First-principles data

Compound & Symmetry & Case & expt. & Theory & Remark & Result \\
\hline
MgBr2 & I-42d & on the lattice of MgCl2 & - & DFT (PBEsol) & - & εs 4.9 \\
MoB2 & Pmmn & - & - & HSE06 hybrid DFT & - & frequency of the lowest Γ-point optical mode (negative values denote imaginary frequencies) 239.9 1/cm \\
Mg5ZnTe6 & P-31m & +1% uniaxial strain along [0001] & - & SG4 & - & volume 25.2 Å^3/atom \\
Ruddlesden–Popper NaLaTiO4 & - & - & - & r2SCAN meta-GGA & - & εs 25.3 \\
Mg3Te2S & Cc & - & - & r2SCAN+D3(BJ)-ATM & - & computed bandgap 2.95 eV \\
Ta5Mo & P2/m & - & - & HSEsol+SOC & - & electronic DOS in a window of about ±0.4 eV centered on the Fermi energy 0.901 states/eV per atom \\
fergusonite lutetium niobate & C2/c & -1% biaxial strain in the (001) plane & - & DFT (PBEsol) & without LO-TO splitting & ω_max(Γ) 808 1/cm \\
Ca6Si2SO & C2/m & - & - & DFT-LDA & - & volume 22.8 Å^3/atom \\
Ca2Rh3Zn & R-3m & - & - & SG4 & - & electronic DOS in a window of about ±0.4 eV centered on the Fermi energy 0.881 states/eV per atom \\
RbCa2Cl5 & Immm & - & - & PET-MAD-S 1.6+D3(BJ) (machine-learned potential) & - & frequency of the lowest Γ-point optical mode (negative values denote imaginary frequencies) 48.65 1/cm \\
HfTeH2 & Pmn21 & - & - & MACE-MPA-0 (machine-learned potential) & - & volume 14.1 Å^3/atom \\
La2Pd2PSbO2 & P4mm & - & - & r2SCAN meta-GGA & - & frequency of the lowest Γ-point optical mode (negative values denote imaginary frequencies) 51.16 1/cm \\
1T-TiSe2 & P-3m1 & +1.2% uniaxial strain along [11-20] & - & DFT-LDA & - & electronic DOS in a window of about ±0.2 eV centered on the Fermi energy 0.334 states/eV per atom; mean carrier speed at the Fermi energy 4.360 10⁵ m/s; E(ε) − E(0) 0.712 meV atom⁻¹; stress along the uniaxial loading direction (positive for tension) 1.342 GPa \\
CdPbSSe & P-6m2 & - & - & r2SCAN+rVV10 & without LO-TO splitting & ω_max(Γ) 243 1/cm \\
Ga2Al2P3Sb & R3m & +4.5% shear strain between [0001] and [1-100] & - & HSE06 hybrid DFT & without LO-TO splitting & ω_max(Γ) 452 1/cm \\
LiAg2BiCl6 & R3 & - & - & r2SCAN meta-GGA & - & frequency of the lowest Γ-point optical mode (negative values denote imaginary frequencies) 35.15 1/cm; relative permittivity εr (electronic contribution, averaged over directions) 3.869; long-wavelength index of refraction (isotropic average) 1.967; linear birefringence (e-ray index minus o-ray index) -0.049 \\
RbAg2AuS2 & C2/m & -0.8% biaxial strain in the (010) plane & - & r2SCAN meta-GGA & - & volume 28.1 Å^3/atom \\
Pd3Si2 & P-3m1 & - & - & SCAN & - & computed bandgap 0.00 eV \\
indium monoselenide & C2/m & -1.5% biaxial strain in the (100) plane & unstrained InSe (gamma (layered), R3m): highest zone-centre phonon = 227 cm⁻¹ (Raman) & rVV10 & doubtful: it relaxed to a cell whose proportions differ from the given one's by over 8%; without LO-TO splitting & ω_max(Γ) 201 1/cm \\
Mg2PAs3 & Cmc21 & - & - & r2SCAN meta-GGA & without LO-TO splitting & ω_max(Γ) 400 1/cm \\
TiTaNbIr & F-43m & - & - & r2SCAN+SOC & - & electronic DOS in a window of about ±0.2 eV centered on the Fermi energy 0.729 states/eV per atom; mean carrier speed at the Fermi energy 3.624 10⁵ m/s \\
BaZnCd & C2/m & - & - & HSE06 hybrid DFT & - & electronic DOS in a window of about ±0.2 eV centered on the Fermi energy 0.492 states/eV per atom \\
NaAlSeS & C2 & - & - & HSE06 hybrid DFT & - & mean bond length at the Se site for 2-fold coordination 2.396 Å; mean bond length at the S site for 2-fold coordination 2.262 Å \\
CoAlSi & P21/m & at 6 GPa & - & HSE06 hybrid DFT & - & electronic DOS in a window of about ±0.2 eV centered on the Fermi energy 0.348 states/eV per atom \\